{"compound": "Pd5CoI2", "space_group": "I4/mmm", "method": "DFT (LDA)", "calculated energy gap [eV]": 0.00}
{"compound": "LiInO2", "space_group": "I41/amd", "system": "(100) surface, 10.8 Å film", "method": "HSE06@PBE", "calculated energy gap [eV]": 3.25, "observed": "LiInO2 (I41/amd): optical gap 4.0 eV (from a Tauc plot, at an unstated temperature, by diffuse reflectance, on a powder)"}
{"compound": "Os2Hf (10-10) surface", "space_group": "P63/mmc", "system": "9.0 Å film", "method": "DFT-r2SCAN", "calculated energy gap [eV]": 0.00, "observed": "bulk Os2Hf (P63/mmc): band gap 0 eV (a metal, no gap)"}
{"compound": "ordered In0.5Al1.5O3", "space_group": "R3", "method": "GW (G₀W₀@PBE)", "calculated energy gap [eV]": 5.83}
{"compound": "ordered GaP0.5As0.5 (11-20) surface", "space_group": "R3m", "system": "3.9 Å film", "method": "DFT (LDA)", "calculated energy gap [eV]": 1.57, "observed": "bulk GaP0.5As0.5 (alloy, F-43m): band gap 2.0 eV (300 K)"}
{"compound": "Zr2O2STe", "space_group": "P21", "method": "DFT (LDA)", "calculated energy gap [eV]": 1.40}
{"compound": "BiSnSbSe4", "space_group": "R3m", "system": "2D slab, 2 layers", "method": "DFT-HSE06", "calculated energy gap [eV]": 0.62}
{"compound": "Sn2Ni3CoV2", "space_group": "Pn-3m", "method": "DFT-PBE", "calculated energy gap [eV]": 0.00}
{"compound": "ordered Sc0.5In0.125Al0.125Ga0.25N", "space_group": "P2/m", "method": "r2SCAN0", "calculated energy gap [eV]": 3.06}
{"compound": "Nb5CN4 (110) surface", "space_group": "I4/m", "system": "19.7 Å film", "method": "DFT-r2SCAN", "calculated energy gap [eV]": 0.00}
{"compound": "sulfur", "space_group": "P3121", "method": "HSEsol", "calculated energy gap [eV]": 2.70, "observed": "S (Fddd): band gap 2.65 eV (direct)"}
{"compound": "TlAgSe (010) surface", "space_group": "Pnma", "system": "4.6 Å film", "method": "PBE0@PBE", "calculated energy gap [eV]": 2.37}
{"compound": "alpha-quartz GeO2", "space_group": "P3221", "system": "(0001) surface, 5.8 Å film", "method": "HSE06@PBE", "calculated energy gap [eV]": 3.57, "observed": "bulk GeO2 (hexagonal, quartz type, P3121): band gap 6.6 eV"}
{"compound": "ordered In0.5Al0.5N", "space_group": "P3m1", "method": "DFT-PBE", "calculated energy gap [eV]": 0.88, "observed": "In0.5Al0.5N (alloy, wurtzite, P63mc): optical gap 2.56 eV (film, sputtered on sapphire, degenerate n-type 10^20-10^21 cm-3, Burstein-Moss shifted)"}
{"compound": "Hf2ZrSe6", "space_group": "P-31m", "system": "sheet, 3 layers", "method": "PBE+D3(BJ)", "calculated energy gap [eV]": 0.30}
{"compound": "ordered CdSe0.5S0.5 (100) surface", "space_group": "Pmn21", "system": "6.4 Å film", "method": "DFT-r2SCAN", "calculated energy gap [eV]": 2.01}
{"compound": "zinc blende gallium arsenide (110) surface", "space_group": "F-43m", "system": "8.0 Å film", "method": "DFT-PBEsol", "calculated energy gap [eV]": 0.94, "observed": "bulk GaAs (zincblende, F-43m): band gap 1.43 eV"}
{"compound": "titanium dioxide (10-11) surface", "space_group": "P6222", "system": "7.8 Å film", "method": "DFT-PBEsol", "calculated energy gap [eV]": 3.46, "observed": "bulk TiO2 (anatase, I41/amd): band gap 3.2 eV"}
{"compound": "Hf3S3TeSe2", "system": "2D slab", "method": "revTPSS", "calculated energy gap [eV]": 0.59}
{"compound": "Al2Cl3F3", "space_group": "Fmmm", "method": "HSE06@PBE", "calculated energy gap [eV]": 3.78}
{"compound": "ilmenite cobalt titanate", "method": "PBE+rVV10L", "calculated energy gap [eV]": 0.00, "observed": "band gap 2.25 eV"}
{"compound": "RuWO4", "system": "slab model of the (100) surface, about 10 Å thick ({110} on the underlying tetragonal axes), with Se for the outermost O", "method": "DFT-HSE06", "calculated energy gap [eV]": 0.00}
{"compound": "Sc2BC2", "system": "(110) film, about 9 Å thick, with Ga for the outermost Sc", "method": "vdW-DF-C09", "calculated energy gap [eV]": 0.00}
{"compound": "cesium lead bromide (100) surface", "space_group": "I4/mcm", "system": "8.1 Å film", "method": "PBE+D3", "calculated energy gap [eV]": 2.61}
{"compound": "CsB3H3", "space_group": "Fm-3m", "method": "r2SCAN0", "calculated energy gap [eV]": 6.04}
{"compound": "ordered ZrGe0.5Si0.5O4", "space_group": "P2/m", "method": "DFT-PBEsol", "calculated energy gap [eV]": 1.41}
{"compound": "NaInSi2O6", "space_group": "C2/c", "method": "PBE0", "calculated energy gap [eV]": 6.03}
{"compound": "NbO2", "space_group": "Fddd", "method": "revPBE", "calculated energy gap [eV]": 0.00, "observed": "NbO2 (I41/a): band gap 0.88 eV"}
{"compound": "GaInO3", "space_group": "Cm", "method": "HSE06@PBE", "calculated energy gap [eV]": 2.74, "observed": "GaInO3 (β-Ga2O3 type, C2/m): band gap 3.3 eV (approximate)"}
{"compound": "Ru2Sb2TeS", "space_group": "P21", "system": "(100) surface, 11.9 Å film", "method": "revPBE", "calculated energy gap [eV]": 0.00}
{"compound": "wurtzite zinc oxide (10-10) surface", "space_group": "P63mc", "system": "8.5 Å film", "method": "DFT (LDA)", "calculated energy gap [eV]": 0.99, "observed": "bulk ZnO (wurtzite, P63mc): band gap 3.2 eV"}
{"compound": "rock-salt ScS", "space_group": "Fm-3m", "system": "(110) surface, 10.9 Å film", "method": "BLYP", "calculated energy gap [eV]": 0.00, "observed": "bulk ScS (Fm-3m): band gap 0 eV (a metal, no gap)"}